Computed values

| Crystal | Space group | System | Method | Remark | Result | experiment |
|---|---|---|---|---|---|---|
| Ba4Zn2In(10-11) surface | R-3m, no. 166 | 9.8 Å thick | r²SCAN | - | average nearest-neighbor distance 3.221 angstrom; distance between the top and bottom atomic planes of the slab 8.348 angstrom; min. internuclear distance 2.457 angstrom | - |
| Pt2Al(100) surface | Pnma, no. 62 | 8.1 Å thick | HSE06 | doubtful | WF 4.69 eV | - |
| Bi2OS2 | Cmc21 | neutral Bi vacancy (4-fold site), 30-atom cell | r²SCAN | - | maximum host-atom displacement 1.498 angstrom | - |
| MoIr | - | (110)-oriented film, ~10 Å slab cut parallel to {100} of the cubic parent structure, with Rh occupying the outermost Ir sites | vdW-DF3-opt2 | - | theoretical energy gap 0.00 eV | - |
| Au4Cu2Zn3 | - | (001) film, about 12 Å thick (on the ordered crystal's own axes), with Ag for the outermost Au | HSE06 | - | electronic density of states near the Fermi level (within about 0.2 eV) 0.228 states/eV per atom | - |
| CoAuCu4Sn6(100) surface | C2/m, no. 12 | 6.2 Å thick | HSE06 | - | WF 4.39 eV | - |
| Zr2GaSe4 | P2/m, no. 10 | - | GGA-PBEsol | - | unit-cell parameter a 6.384 angstrom; unit-cell parameter b 3.681 angstrom; unit-cell parameter c 7.463 angstrom; calculated density 5.379 g/cm³; average nearest-neighbor distance 2.720 angstrom; mean bond length at the Se site for 4-fold coordination 2.758 angstrom | - |
| BaCuSF | - | (100) film, about 8 Å thick | HSE06 | - | theoretical minimum direct band gap 2.901 eV | - |
| Ni2Si | P-62m, no. 189 | - | HSE03 | - | theoretical energy gap 0.00 eV | Ni2Si (Pnma): band gap 0 eV (metallic, no gap) |
| Pt3TeS2Se3 | - | Se-site As (site 3 of 3) in a sheet, 1 in every 9 substituted | HSE06 | doubtful | WF 5.40 eV | - |
| RbGeSbBr6(11-20) surface | P312, no. 149 | 3.6 Å thick | HSE06 | - | theoretical minimum direct band gap 2.963 eV | - |
| Hf4SnC2As | P-6m2, no. 187 | - | MS0 | doubtful: the average over energy may be far from the value at the Fermi level itself, and can even change the other way | electronic density of states near the Fermi level (within about 0.4 eV) 0.317 states/eV per atom | - |
| Ag2ZnSiO4 | Pc | Hg substituting for Zn, 1 in 4 | HSE06 | - | unit-cell parameter a 5.527 angstrom; unit-cell parameter b 5.621 angstrom; unit-cell parameter c 8.864 angstrom; mean dopant–neighbour distance over the 4 closest atoms 2.211 angstrom; relative change in mean atomic volume 2.607 % | - |
| Ag2GeSbS4 | Pmn21, no. 31 | Sb-site Te, 1 in every 4 substituted | BEEF-vdW | - | electronic density of states near the Fermi level (within about 0.4 eV) 0.134 states/eV per atom | - |
| Cr2GaC MAX phase | - | Ga-site Re, 1 in every 8 substituted | r²SCAN | doubtful: the cells may be in different spin or electronic states, so their differences needn't come from the stated change | mean dopant–neighbour distance over the 12 closest atoms 2.795 angstrom | - |
| KRhSe2(11-20) surface | R3m, no. 160 | 5.7 Å thick | r²SCAN | - | average nearest-neighbor distance 2.623 angstrom; distance between the top and bottom atomic planes of the slab 4.979 angstrom; min. internuclear distance 2.397 angstrom | - |
| MgYPt2P2 | P63/mmc | - | r2SCAN+SOC | - | electronic density of states near the Fermi level (within about 0.4 eV) 0.330 states/eV per atom | - |
| CuAsTe3(110) surface | Cmc21, no. 36 | 12.4 Å thick | r²SCAN | - | ionisation energy 4.50 eV | - |
| TiPd | P21/m, no. 11 | - | optB86b-vdW | - | theoretical energy gap 0.00 eV | - |
| Ag3ZnAl6 | P-3m1, no. 164 | - | r2SCAN+rVV10 | - | electronic density of states near the Fermi level (within about 0.4 eV) 0.301 states/eV per atom | - |
| Hf3NbAl2 | P-3m1 | (10-10) surface, 8.3 Å film | PET-MAD-S 1.6 (machine-learned potential) | - | specific surface energy 2.18 J/m2 | - |
| LaPt3Sb | I4mm, no. 107 | - | HSE06 | - | electronic density of states near the Fermi level (within about 0.4 eV) 0.412 states/eV per atom | - |
| RbZn2BO3Cl2 | R32, no. 155 | - | AM05 | - | theoretical largest gap near E_F 3.959 eV; theoretical ε(lowest unoccupied) − ε(highest occupied) 3.959 eV | optical gap 6.25 eV (UV absorption edge) |
| Sc2TiVO6 | R3, no. 146 | Sc-site Hf (site 2 of 2), 12.5% Hf doping | GGA-PBEsol | not the ground state | cell spin magnetic moment 11 μ_B; maximum atom-resolved spin moment 1.820 μ_B | - |